PSe2Sr4 (space group Cmcm), Te incorporated on the P sublattice, 1 in 6; DFT (PBEsol); substitution energy -0.5 eV
LaCu2BiO2Te2 (space group P4mm); HSE06 hybrid DFT; theoretical widest gap near the Fermi level 0.664 eV; theoretical gap between filled and empty levels 0.664 eV
Si3Sn (space group Pm), Bi incorporated on the Sn sublattice (site 3 of 3), 1 in 6; HSE06 hybrid DFT; substitution energy 0.9 eV
OPb2Ti6(10-10) surface (space group P-3m1), 10.3 Å film; PBEsol+DMFT; largest lasting moment of a d shell in the paramagnet 0.514 μB; largest instantaneous moment of a d shell 1.709 μB; mass enhancement of the quasiparticles 1.462
AlLuMgO4(11-20) surface (space group R3m), 6.7 Å film; HISS (remark: doubtful: it includes the strain energy of another functional's geometry); surface energy 1.2 J/m²
RbO2 (rubidium superoxide), (100) thin film, about 10 Å thick, with Ba for the outermost Rb; DFT (PBEsol); mean distance to the nearest neighbour 1.810 Å; height between the outermost atoms 8.128 Å; distance from a replaced site to the nearest atom of the rest of the film 2.549 Å
Mg3Ni4Ti (space group P4/mmm); PET-OMat-S (machine-learned potential); lowest optical phonon at the zone centre (negative if imaginary) 84.48 cm⁻¹
Heusler CeCu2In, Fe incorporated on the Cu sublattice, 1 in 16; DFT (PBEsol); density of states within about 0.4 eV of the Fermi level 1.930 states/eV per atom; largest spin moment on one atom 2.178 μB
Al2InPSb2(11-20) surface (space group P3m1), 10.7 Å film; rev-vdW-DF2; ionization potential 5.0 eV
Ag3Au9Mg2Pd2 (space group C2); r2SCAN meta-GGA (remark: doubtful: the k-mesh, or the interpolation on it, may be too coarse); mean distance to the nearest neighbour 2.832 Å; lattice constant a 5.693 Å; lattice constant b 16.81 Å; lattice constant c 5.700 Å
PdPtCu5 (space group Cm); BLYP; theoretical band gap 0.0 eV
BaCu2P2 (space group Cmme), Te incorporated on the P sublattice (4-fold site), 1 in 12; r²SCAN+SOC; density of states within about 0.4 eV of the Fermi level 0.352 states/eV per atom
Cd6Mg3S2Te8Zn (space group P1); r2SCAN meta-GGA; density 4.968 g/cm³; mean distance to the nearest neighbour 2.650 Å; lattice constant a 7.723 Å; lattice constant b 7.723 Å; lattice constant c 11.88 Å; mean distance from Mg to its nearest neighbour 2.450 Å
NbPt2S3Te3 (space group Cm); HSE06 hybrid DFT; theoretical band gap 0.0 eV
SnV5(100) surface (space group Cmmm), 8.7 Å film; DFT-LDA; work function 5.1 eV
IrO4Ru (space group Cmmm); LDA (VWN); density of states within about 0.2 eV of the Fermi level 0.469 states/eV per atom
Al8Ga2V(001) surface (space group P-1), 20.8 Å film; r2SCAN meta-GGA; work function 4.4 eV
BaCa3Sr2 (space group P4/mmm); DFT (PBEsol) (remark: without LO-TO splitting); top optical phonon 139 cm⁻¹
SiTe (silicon monotelluride) (space group C2), 2D sheet, 3 layers; rVV10; ionization potential 4.3 eV
MoNbS8W2 (space group Imm2), Bi incorporated on the W sublattice, 1 in 4; GFN1-xTB (tight binding) (remark: doubtful: it relaxed to a cell whose proportions differ from the given one's by over 8%); density of states within about 0.4 eV of the Fermi level 0.561 states/eV per atom
ThNAt (space group P4/nmm), sheet, 3 layers; optB86b-vdW; ionization potential 5.7 eV
wurtzite CdTe (space group P63mc), Ge substituting for Te, 12.5% Ge; HSE06 hybrid DFT; theoretical widest gap near the Fermi level 0.920 eV; theoretical gap between filled and empty levels 0.000 eV [measured: CdTe (P63mc): band gap = 1.47 eV (film, UV-Vis absorption)]
Mo2O6V (space group P4_2/mnm); r2SCAN meta-GGA; density of states within about 0.4 eV of the Fermi level 0.398 states/eV per atom; spin polarisation near the Fermi level 26.27 %; largest spin moment on one atom 1.190 μB
Ca2PtAu (space group P21/m), (010) surface, 4.4 Å film; r2SCAN meta-GGA; work function 3.1 eV
NiRb2S2(100) surface (space group Immm), 10.3 Å film; r2SCAN meta-GGA; mean distance to the nearest neighbour 2.571 Å; distance between the film's outermost nuclei 9.407 Å; shortest distance between two atoms 2.034 Å
SrZrO3 (space group C2/m), neutral Zr vacancy, 40-atom cell; MS-B86bl; net spin moment of the cell 4 μB; largest spin moment on one atom 0.823 μB
Au3Cu (space group Pm-3m), Al incorporated on the Cu sublattice, 1 in 8; SCAN+rVV10; density of states within about 0.4 eV of the Fermi level 0.299 states/eV per atom
HgSe2Sn (space group R3m), 2D sheet, 1 layer; HISS; theoretical smallest direct gap 0.983 eV
CsH5K4(110) surface (space group C2/m), 11.5 Å film; PET-OMAD-S+D3(BJ) (machine-learned potential); surface energy 0.5 J/m²
chalcopyrite silver aluminum sulfide, W incorporated on the Al sublattice, 1 in 10; DD-PBE0; theoretical widest gap near the Fermi level 1.468 eV; theoretical gap between filled and empty levels 1.438 eV; net spin moment of the cell 1 μB; largest spin moment on one atom 0.572 μB [measured: undoped AgAlS2 (chalcopyrite, I-42d): band gap = 3.13 eV]
L12 Pd3V(111) surface, 11.1 Å film; BEEF-vdW (remark: doubtful: it includes the strain energy of another functional's geometry); surface energy 1.5 J/m²
InN7Sc5Y (space group R3m), neutral Y on the Sc site (site 2 of 5), 42-atom cell, from the pure elements; DFT (PBEsol); defect formation energy 0.8 eV